Simulation summary

Calculations on cubic Mn2 O3 Rb2 in I2_13 with PBE+U yield a maximum atom-resolved spin moment of 4.450 Bohr magnetons.
With r²SCAN, we obtain for monoclinic lithium iron(III) pyrophosphate in P2_1 (spins ferromagnetic) a maximum atom-resolved spin moment of 4.010 Bohr magnetons. In experiments on LiFeP2O7 (P21), the ordered moment is 4.6 μB (for Fe, at 1.5 K).
With r²SCAN, we obtain for VReO3F2 in Cmcm a maximum atom-resolved spin moment of 2.370 Bohr magnetons.
Calculations on orthorhombic Gd2 Sb2 Zn1 in Ibam with PBE+U yield a maximum atom-resolved spin moment of 6.960 Bohr magnetons.